revPBE run on beta-NbRu finished: calculated E_g = 0.00 eV
hybrid DFT (HSE06) run on YSi2NbO8 [I-4m2] finished: calculated E_g = 4.15 eV
DFT (LDA) run on θ-Al2O3 [C2/m, #12], ε_biax = +1.6% in the (001) plane, all other strains zero finished: calculated E_g = 4.30 eV; vs expt.: unstrained Al2O3 (θ, C2/m): band gap 7.4 eV
rev-vdW-DF2 run on HfSnS3Se [Cm], -1% biaxial strain in the (001) plane finished: calculated E_g = 0.00 eV
B3LYP run on cubic Cl6K2Te, at 2 gigapascals finished: calculated E_g = 3.38 eV
DFT (r2SCAN) run on O2Ti [P42/nmc, #137], in the unit cell of ZrO2 finished: calculated E_g = 2.03 eV; vs expt.: unstrained O2Ti (anatase, I41/amd): band gap 3.28 eV (commercial powder, 9 m2/g)
hybrid DFT (HSE06) run on Sc2InAlN4 [P4/mmm] finished: calculated E_g = 2.00 eV
HSE06@PBE run on antifluorite Na2S [Fm-3m], +1.6% biaxial strain in the (001) plane, other dimensions held finished: calculated E_g = 3.25 eV
HSE06@PBE run on hexagonal O3W [P6/mmm, #191] finished: calculated E_g = 2.19 eV; vs expt.: O3W (hexagonal, P6/mmm): band gap 2.74 eV (nanostructure, UV-vis diffuse reflectance)
revPBE run on W3Re [R-3m] finished: calculated E_g = 0.00 eV; vs expt.: W3Re (A15, Pm-3n): band gap 0 eV (a metal, no gap)
DFT (PBEsol) run on 4H-CSi, ε_biax = +4.5% in the (0001) plane, all other strains zero finished: calculated E_g = 1.77 eV; vs expt.: unstrained CSi (4H, P63mc): band gap 3.3 eV
PBE0@PBE run on Si2CO6 [C222] finished: calculated E_g = 8.76 eV
DFT (r2SCAN) run on Mg2NiH4 [Cmmm] finished: calculated E_g = 0.00 eV; vs expt.: Mg2NiH4 (low-temperature monoclinic, C2/c): band gap 1.68 eV (powder, resistivity and reflection)
PBE+D3(BJ) run on MoSe4W [P-3m1, #164] finished: calculated E_g = 0.76 eV; vs expt.: Mo0.5W0.5Se2 (monolayer, P63/mmc): optical gap 1.57 eV (monolayer, 300 K, photoluminescence)
r2SCAN+rVV10 run on SSnTe [P-6m2, #187] finished: calculated E_g = 0.00 eV
DFT (PBE) run on Ba2O9SrTi3 [Pmm2, #25], shear strain of +4.5% between the [100] and [001] directions (remark: doubtful: the cells may differ in a second way, such as a distortion that only some of them made, so their differences needn't come from the stated change) finished: calculated E_g = 2.08 eV
rev-vdW-DF2 run on Se2V [P-3m1, #164], at 3 gigapascals finished: calculated E_g = 0.00 eV
HSE06@PBE run on BC8 C finished: calculated E_g = 3.64 eV; vs expt.: C (phase not stated): band gap 5.4 eV
HSE06@PBE run on MgO4S [I-4, #82] finished: calculated E_g = 7.45 eV
DFT (LDA) run on CuGaS2 [P3m1], -3% biaxial strain in the (0001) plane finished: calculated E_g = 0.00 eV; vs expt.: unstrained CuGaS2 (I-42d): band gap 2.46 eV (single crystal, 110 K, direct, A transition, E parallel c, stoichiometric yellow crystal, reflection)
DFT (PBEsol) run on Co6Ge3Si3Ti [P-6m2, #187], at 6 gigapascals finished: calculated E_g = 0.00 eV
hybrid DFT (HSE06) run on Hf2S8TiZr [P-42m, #111], at 7.5 gigapascals finished: calculated E_g = 1.41 eV
HSE06@PBE run on Al4P3As [P-4m2], +1.5% biaxial strain in the (001) plane finished: calculated E_g = 2.10 eV
DFT (PBE) run on Hf2Si4TiZr [Pm, #6], shear strain of +1.5% between the [010] and [001] directions finished: calculated E_g = 0.00 eV
vdW-DF-cx run on Co2CuO2S2 [Imma, #74] finished: calculated E_g = 0.00 eV
PBE+D3(BJ) run on MoS8WZr2 [Pm, #6], +3% (001) biaxial strain finished: calculated E_g = 0.00 eV
DFT (r2SCAN) run on C4Hf2NbV [Pmmm, #47], -2% (001) biaxial strain finished: calculated E_g = 0.00 eV
PW91 run on O6OsSr2Zr [P4/mmm, #123] finished: calculated E_g = 0.00 eV
PBE0@PBE run on MoO5Zr [Pm, #6], ε_biax = +2% in the (010) plane, all other strains zero finished: calculated E_g = 3.24 eV
DFT (r2SCAN) run on BaO6SrTi2 [P4/mmm, #123], -2.4% [100] uniaxial strain finished: calculated E_g = 2.14 eV; vs expt.: Ba0.5Sr0.5TiO3 (alloy, Pm-3m): optical gap 3.96 eV (film)
HSE06@PBE run on K5NaSe3 [P-62m, #189], at 1.5 gigapascals finished: calculated E_g = 1.98 eV
HSE06@PBE run on In2Ga3AlN6 [Cm] finished: calculated E_g = 2.06 eV